SevenNet-0 (machine-learned potential) run on FeCo2Ni (P4/mmm), +3.6% biaxial strain in the (001) plane, other dimensions held finished: energy relative to the unstrained cell = 23.43 meV/atom, mean in-plane stress, positive in tension = 5.890 GPa
LAK run on Co (Fm-3m) finished: elastic constant C12 = 155.0 GPa, elastic constant C44 = 157.9 GPa, largest spin moment on one atom = 1.994 μB, Poisson's ratio (Hill average) = 0.281, longitudinal speed of sound in a polycrystal = 6.053 km/s, transverse speed of sound in a polycrystal = 3.343 km/s; vs expt.: C12 160 GPa (298 K), C44 92 GPa (298 K), Poisson's ratio 0.337 (β (fcc), 298 K); Co (P63/mmc): transverse speed of sound 3000 m/s; Co (cubic close-packed (fcc), nanocrystalline, Fm-3m): ordered moment 1.8 μB (film, 21.6 nm, for Co, 300 K, SQUID magnetometry); Co (hcp, P63/mmc): longitudinal speed of sound 5798 m/s, or 5.798 km/s (polycrystal)